GaAl2P2Sb (No. 119) (at 2 GPa) was studied in PET-OMat-S (machine-learned potential), where its average volume per atom equals 23.1 Å3/atom. SnSi2 (No. 12) was studied in PET-OMat-S (machine-learned potential), where its average volume per atom equals 24.9 Å3/atom. Fe7Al2 (P-3m1) (at 3 GPa) was studied in MEAM (force field), where its average volume per atom equals 11.7 Å3/atom. Co2NiAl3 (No. 12) (-3% biaxial strain in the (001) plane) was studied in HSE06, where its average volume per atom equals 11.4 Å3/atom. SnC (P42/mnm) (+0.5% uniaxial strain along [001]) was studied in r²SCAN, where its average volume per atom equals 16.9 Å3/atom. Pb3S2Cl2 (No. 12) was studied in mBEEF, where its average volume per atom equals 32.4 Å3/atom. hexagonal sodium phosphide (No. 194) was studied in BLYP, where its average volume per atom equals 24.4 Å3/atom. In the lab, it shows a volume of 23.32 Å³/atom (165 K, diffraction). Within r²SCAN, Au3NbSeTe3 (No. 160) is found to have an average volume per atom of 30.1 Å3/atom.